## ThOsIrSi2 (P4/nmm, No. 129)
r²SCAN results
volume: 17.4 Å³ per atom

## Zr7Ge2As2Te6 (R-3m, No. 166)
GGA-PBE results
volume: 26.1 Å³ per atom

## orthorhombic perovskite NaMnF3
r2SCAN+U results
volume: 12.6 Å³ per atom
expt.: volume = 12.76 Å³/atom (diffraction)

## Zr6Sn2Si (P-62m, No. 189)
r²SCAN results
volume: 21.9 Å³ per atom

## K4NiO4 (P-1, No. 2)
r²SCAN results
volume: 18.2 Å³ per atom

## BaMgSi (P4/nmm)
GGA-PBE results
volume: 28.4 Å³ per atom
expt.: volume = 27.88 Å³/atom (diffraction)

## Tl2SnS3 (C2/m, No. 12)
r2SCAN+rVV10 results
volume: 27.1 Å³ per atom
expt.: volume = 27.15 Å³/atom (diffraction)

## KCuWS4 (I-4, No. 82)
r²SCAN results
volume: 25.3 Å³ per atom

## CuNiF7 (P-1, No. 2)
GGA-PBE results
volume: 11.8 Å³ per atom

## La3Gd3AuBi2 (P-62m, No. 189)
r²SCAN results
volume: 32.1 Å³ per atom

## Ba2TiReO6 (P21/m, No. 11)
r2SCAN+U results
volume: 14.9 Å³ per atom

## Hf3Zr2NiSn3 (P63/mcm, No. 193)
r²SCAN results
volume: 20.6 Å³ per atom

## Cs2Mn3Te4 (Ibam, No. 72)
r2SCAN+rVV10 results
volume: 34.7 Å³ per atom
expt.: volume = 35.18 Å³/atom (108 K, diffraction)

## C20Sb3O2F5 (P1, No. 1)
r2SCAN+rVV10 results
volume: 13.3 Å³ per atom

## RaGe (Cmcm)
r²SCAN results
volume: 35.9 Å³ per atom

## Nb5Te4 (I4/m, No. 87)
GGA-PBE results
volume: 22.2 Å³ per atom
expt.: volume = 21.63 Å³/atom (diffraction)